Simulation summary

We ran PBEsol on alpha-cristobalite GeO₂ and found that its average volume per atom is 14.8 A^3/atom. In experiments on GeO2 (P42/mnm), the volume is 9.22 Å³/atom (diffraction).
When the Ta-W compound TaW₂ (Fd-3m) is calculated with r2SCAN, the average volume per atom is 17.3 A^3/atom.
We ran PBEsol on HfTi₂N₃ (hafnium titanium nitride) (C2/m) (biaxial ε∥ = -1%, (010) plane) and found that its average volume per atom is 9.9 A^3/atom.
When In₆WO₁₂ (indium tungsten oxide) (R-3) (biaxial ε∥ = +1.5%, (11-20) plane) is calculated with r2SCAN, the average volume per atom is 12.6 A^3/atom. When unstrained In6WO12 (R-3) is measured, the volume is 12.19 Å³/atom (diffraction).
When the Ti-Nb-Ru-Al compound TiNb₂Ru₄Al (R3m) (ordered R3m structure with 50% unlike-atom pairs) is calculated with PBEsol, the average volume per atom is 14.6 A^3/atom.
We ran PBEsol on Pb₂FeNbO₆ (lead iron niobium oxide) (Fm-3m) (ε_[110] = +2.4%, uniaxial) (remark: not the ground state) and found that its average volume per atom is 12.7 A^3/atom.
When the Ag-Cu compound Ag₇Cu (C2/m) is calculated with HISS, the average volume per atom is 17.1 A^3/atom.
When the Ta-Ti-Nb-Pd compound TaTiNb₅Pd (Immm) is calculated with PBEsol, the average volume per atom is 16.9 A^3/atom.
We ran PET-OMAD-S (machine-learned potential) on ZrTa3Pt2Ge4 (Cm) and found that its average volume per atom is 16.5 A^3/atom.
When the Ir-Co-Ni-Al compound IrCo₂NiAl₄ (R-3m) is calculated with HISS, the average volume per atom is 12.4 A^3/atom.
When NbSiSe (P4/nmm) is calculated with rev-vdW-DF2, the average volume per atom is 18.4 A^3/atom.
When ZrScP4 (P6/mmm) is calculated with PBEsol, the average volume per atom is 16.0 A^3/atom.
When MoMnAs (molybdenum manganese arsenide) (P4/nmm) is calculated with PET-OMat-S (machine-learned potential), the average volume per atom is 15.6 A^3/atom.
When NaCl-type HgSe (at 4.5 GPa) is calculated with PBEsol, the average volume per atom is 21.7 A^3/atom. As measured, HgSe (F-43m) at ambient pressure has a volume of 28.15 Å³/atom (diffraction).
We ran PBEsol on SrMgSn2Se4 (Cmmm) (+1.5% biaxial strain in the (100) plane) and found that its average volume per atom is 26.2 A^3/atom.
When Mg₄Mo₃WN₈ (magnesium molybdenum tungsten nitride) (Imm2) (biaxial ε∥ = -3%, (001) plane) is calculated with r2SCAN, the average volume per atom is 9.2 A^3/atom.